YRuPdSi2 [I-4m2] / GGA-PBEsol (remark: without LO-TO splitting) / highest Γ-point phonon frequency 452 cm-1
HgCdSSe [P63mc, no. 186] / PET-OMat-S (machine-learned potential) (remark: without LO-TO splitting) / highest Γ-point phonon frequency 261 cm-1
Cs2BaMg2S4 [C2/m, no. 12] / r²SCAN (remark: without LO-TO splitting) / highest Γ-point phonon frequency 387 cm-1
Sc4As3S [Cmmm, no. 65] / MACE-MPA-0 (machine-learned potential) (remark: without LO-TO splitting) / highest Γ-point phonon frequency 262 cm-1
LaZrTaO6 [P-31c], on the lattice of LaTiTaO6 / r2SCAN+D3(BJ)-ATM (remark: without LO-TO splitting) / highest Γ-point phonon frequency 789 cm-1
Li2PdO3 [C2/m, no. 12] / r2SCAN+D3(BJ)-ATM (remark: without LO-TO splitting) / highest Γ-point phonon frequency 593 cm-1
HgTe [F-43m, no. 216], (001) biaxial strain, ε = -2.4% / Stillinger-Weber (force field) (remark: without LO-TO splitting) / highest Γ-point phonon frequency 174 cm-1 [lab value: HgTe (zinc blende, F-43m): highest zone-centre phonon 116 cm⁻¹ (film, 1.5 K, resonant Raman scattering)]
CaMgO2 [Pmmn, no. 59], (001) biaxial strain, ε∥ = +2.4%, ε⊥ = 0 / r2SCAN+D3(BJ)-ATM (remark: without LO-TO splitting) / highest Γ-point phonon frequency 530 cm-1
Zn4Sn3GeN8 [P1, no. 1], under an applied pressure of 10 GPa / HSE06 (remark: without LO-TO splitting) / highest Γ-point phonon frequency 777 cm-1
HgO2 [Pa-3, no. 205] / MACE-MPA-0 (machine-learned potential) (remark: without LO-TO splitting) / highest Γ-point phonon frequency 753 cm-1
GaBNP [P3m1], at 2 GPa / GGA-PBEsol (remark: without LO-TO splitting) / highest Γ-point phonon frequency 895 cm-1
Cs2MgH4 [I4/mmm, no. 139] / AM05 (remark: without LO-TO splitting) / highest Γ-point phonon frequency 989 cm-1
Ti2Si [I4/mcm, no. 140] / SevenNet-l3i5 (machine-learned potential) (remark: without LO-TO splitting) / highest Γ-point phonon frequency 430 cm-1
Sr2Pd [I4/mmm] / r²SCAN (remark: without LO-TO splitting) / highest Γ-point phonon frequency 135 cm-1
Ag2HgSnSe4 [I-42m, no. 121] / GGA-PBEsol (remark: without LO-TO splitting) / highest Γ-point phonon frequency 220 cm-1
ε-Fe3N / r²SCAN (remark: without LO-TO splitting) / highest Γ-point phonon frequency 568 cm-1
BaAgSi6 [P4/mmm, no. 123] / PET-OMat-S (machine-learned potential) (remark: without LO-TO splitting) / highest Γ-point phonon frequency 393 cm-1
Hg3Se2Te [Pmm2, no. 25] / r²SCAN (remark: without LO-TO splitting) / highest Γ-point phonon frequency 166 cm-1
Y3Au3Ag3Al2Ga [Imm2, no. 44] / GGA-PBEsol (remark: without LO-TO splitting) / highest Γ-point phonon frequency 223 cm-1
BaZn3 [P4/mmm, no. 123] / r²SCAN (remark: without LO-TO splitting) / highest Γ-point phonon frequency 158 cm-1
Ta2CrIr [P4/mmm, no. 123], (001) biaxial strain, ε = -1.2% / r²SCAN (remark: without LO-TO splitting) / highest Γ-point phonon frequency 284 cm-1
IrPtSn4 [P4/mmm, no. 123] / SG4 (remark: without LO-TO splitting) / highest Γ-point phonon frequency 191 cm-1
Ruddlesden-Popper Sr2TiO4, (110) biaxial strain, ε∥ = +1.5%, ε⊥ = 0 / PET-OMAD-S (machine-learned potential) (remark: without LO-TO splitting) / highest Γ-point phonon frequency 518 cm-1 [lab value: unstrained Sr2TiO4 (I4/mmm): highest zone-centre phonon 578 cm⁻¹ (powder, Raman)]
TiWSSe3 [P3m1] / rVV10 (remark: without LO-TO splitting) / highest Γ-point phonon frequency 328 cm-1
Pb3Zn2HgTe6 [C2/m, no. 12] / GGA-PBEsol (remark: without LO-TO splitting) / highest Γ-point phonon frequency 126 cm-1
Rb2Sc2F4Br3Cl [I4mm, no. 107] / GGA-PBEsol (remark: without LO-TO splitting) / highest Γ-point phonon frequency 554 cm-1
MgIn3 [I4/mmm], on the lattice of TiIn3 / HISS (remark: without LO-TO splitting) / highest Γ-point phonon frequency 242 cm-1
Pb5HgTe6 [C2/m, no. 12] / PET-MAD-S 1.6 (machine-learned potential) (remark: without LO-TO splitting) / highest Γ-point phonon frequency 108 cm-1
Al2ScPd3 [P4/mmm, no. 123] / GGA-PBEsol (remark: without LO-TO splitting) / highest Γ-point phonon frequency 301 cm-1
HfTaB4 [P6/mmm, no. 191] / r²SCAN (remark: without LO-TO splitting) / highest Γ-point phonon frequency 800 cm-1
Cs3TeO4F [P-43m, no. 215], (111) biaxial strain, ε = -1.5% / GGA-PBEsol (remark: without LO-TO splitting) / highest Γ-point phonon frequency 769 cm-1
rutile VO2, (110) biaxial strain, ε = +0.75% / HSE06 (remark: doubtful: the result may have an error that comes from the set-up or the analysis; without LO-TO splitting) / highest Γ-point phonon frequency 784 cm-1 [lab value: unstrained VO2 (low-temperature phase, P21/c): highest zone-centre phonon 710 cm⁻¹ (infrared-active, E perpendicular to a_m, infrared spectroscopy)]